Calculated properties

[r²SCAN+rVV10] CdAl2Te4 [Pc]: calculated band gap = 2.18 eV
[r²SCANh] Zn7SnGe8O24 [Pm]: calculated band gap = 1.15 eV
[HSE] Mn3FeTa2N6 [P2_1]: calculated band gap = 2.06 eV
[HSE] CaTbGaTe4 [Pnma] (remark: 4f levels left out): calculated band gap = 1.67 eV
[DD-r²SCANH] Si39C41 [I-4m2]: calculated band gap = 1.48 eV
[GW (G0W0 from r²SCAN)] Ba2O(O2) [P4/nmm], start: r²SCAN: calculated band gap = 3.53 eV
[r²SCANh] Lu15CuTi7WO40 [P1]: calculated band gap = 1.95 eV
[HSE] chalcopyrite ZnSnAs2 [I-42d]: calculated band gap = 0.70 eV [observed: band gap 0.73 eV (chalcopyrite, 300 K)]
[HSE] CsKAgNbS4 [I-4]: calculated band gap = 2.10 eV
[r²SCAN+rVV10] KLiBa2Ge4Te [P-42m]: calculated band gap = 1.02 eV
[r²SCAN+rVV10] ordered Cd0.25Zn0.75SnN2 [C2]: calculated band gap = 0.10 eV
[HSE] Gd3Ga5O12 [Ia-3d]: calculated band gap = 5.17 eV [observed: band gap 5.66 eV (single crystal, spectroscopic ellipsometry and transmittance)]